Simulation summary

According to PET-OMat (a learned potential that was trained on PBE), at its own relaxed structure and not DFT's, C14 LaOs$_2$ has a volume of 19.5 Å³/atom. In the lab, LaOs2 (Fd-3m) shows a volume of 19.29 Å³/atom (diffraction).
According to r²SCAN, the rubidium silver vanadium sulfide Rb$_2$AgVS$_4$ (Fddd, no. 70) has a volume of 28.6 Å³/atom. When it is measured, the volume is 28.16 Å³/atom (diffraction).
At the HSE06+D3 level, pentacalcium fluoride triphosphate (P6$_3$/m, no. 176) shows a volume of 12.1 Å³/atom. As measured, Ca5(PO4)3F (P63/m) has a volume of 12.47 Å³/atom (diffraction).
At the PBE+D3 level, lacunar spinel GaV4Se8 (F-43m) shows a volume of 19.6 Å³/atom. Experimentally, it has a volume of 20.02 Å³/atom (diffraction).
At the r²SCAN level, cotunnite-type tin dichloride shows a volume of 27.9 Å³/atom. When it is measured, the volume is 26.49 Å³/atom (diffraction).
At the rVV10 level, perrhenic anhydride (P2$_1$2$_1$2$_1$, no. 19) shows a volume of 14.5 Å³/atom. When it is measured, the volume is 14.38 Å³/atom (diffraction).
At the revPBE level, orthorhombic chromium monoboride shows a volume of 8.5 Å³/atom. When CrB (Cmcm) is measured, the volume is 8.50 Å³/atom (diffraction).
According to AM05, chalcopyrite CuAlSe2 (I-42d) has a volume of 21.4 Å³/atom. When CuAlSe2 (I-42d) is measured, the volume is 21.54 Å³/atom (diffraction).
According to rev-vdW-DF2, Ca$_5$(BO$_3$)$_3$F (Cm, no. 8) has a volume of 12.6 Å³/atom. As measured, Ca5(BO3)3F (Cm) has a volume of 12.59 Å³/atom (diffraction).
At the r²SCAN level, CaZnOS (P63mc) shows a volume of 17.3 Å³/atom.
At the r²SCAN level, orthorhombic Ag2SO4 (Fddd) shows a volume of 13.7 Å³/atom. Experimentally, it has a volume of 13.40 Å³/atom (diffraction).
At the PBE level, ytterbium dialuminide (Fd-3m, no. 227) shows a volume of 20.4 Å³/atom.
According to HSEsol, orthorhombic perovskite strontium zirconium trioxide (Pnma, no. 62) has a volume of 13.5 Å³/atom. Measurements on SrZrO3 (Pnma) find a volume of 13.79 Å³/atom (diffraction).
According to r²SCAN+D4, europic fluoride (Pnma, no. 62) has a volume of 12.7 Å³/atom. Experimentally, it has a volume of 12.74 Å³/atom (diffraction).
According to revPBE+D3, Au$_2$HfAl intermetallic (Fm-3m, no. 225) has a volume of 17.3 Å³/atom.
At the LAK level, barium zinc oxysulfide (Cmcm, no. 63) shows a volume of 20.3 Å³/atom. Experimentally, it has a volume of 19.47 Å³/atom (240 K, diffraction).
According to vdW-DF2, bütschliite K$_2$Ca(CO$_3$)$_2$ has a volume of 14.3 Å³/atom. In the lab, it shows a volume of 13.76 Å³/atom (diffraction).
At the r²SCAN0 level, MgCu2-type CaAl$_2$ shows a volume of 21.3 Å³/atom. In experiments on CaAl2 (Fd-3m), the volume is 21.49 Å³/atom (diffraction).
According to SCAN, chalcopyrite silver indium disulfide has a volume of 24.4 Å³/atom. When it is measured, the volume is 24.16 Å³/atom (diffraction).
According to vdW-DF3-opt2, monoclinic tungsten(IV) oxide has a volume of 11.2 Å³/atom. In the lab, WO2 (P21/c) shows a volume of 11.09 Å³/atom (diffraction).
At the r²SCAN+D3 level, AuTeI (P2$_1$/c, no. 14) shows a volume of 33.0 Å³/atom. In experiments on AuTeI (P21/c), the volume is 32.36 Å³/atom (diffraction).
According to rVV10, phenacite (beryllium orthosilicate) has a volume of 9.1 Å³/atom. Measurements on it find a volume of 8.75 Å³/atom (298 K, diffraction).
According to MS2, CaPtO3 (Cmcm) has a volume of 11.4 Å³/atom. As measured, it has a volume of 11.40 Å³/atom (diffraction).
According to LDA, NaYbS2 (R-3m) has a volume of 20.5 Å³/atom. When it is measured, the volume is 21.68 Å³/atom (293 K, diffraction).
At the rev-vdW-DF2 level, sulvanite copper niobium selenide (P-43m, no. 215) shows a volume of 22.4 Å³/atom.
At the B3LYP level, Ti2SnC MAX phase (P63/mmc) shows a volume of 15.2 Å³/atom.
At the revTPSS level, beta-RuP4 (P-1) shows a volume of 15.4 Å³/atom. When it is measured, the volume is 15.44 Å³/atom (diffraction).
According to BLYP, zhangpeishanite (barium chlorofluoride) has a volume of 25.1 Å³/atom. In experiments on it, the volume is 23.25 Å³/atom (diffraction).
According to revPBE, Cs$_2$SnP$_2$Se$_6$ (P2$_1$/c, no. 14) (remark: it relaxed far from the starting structure) has a volume of 40.3 Å³/atom. When Cs2SnP2Se6 (P21/c) is measured, the volume is 32.97 Å³/atom (293 K, diffraction).
According to r²SCANh, palladium thiophosphate (P-3m1, no. 164) has a volume of 24.2 Å³/atom. In the lab, Pd3P2S8 (P-3m1) shows a volume of 22.54 Å³/atom (diffraction).
According to r²SCAN, C14 Laves phase NbFe$_2$ (P6$_3$/mmc, no. 194) has a volume of 13.7 Å³/atom.
At the r²SCAN+rVV10 level, LB4 (I4$_1$cd, no. 110) shows a volume of 8.7 Å³/atom. Experimentally, it has a volume of 8.85 Å³/atom (diffraction).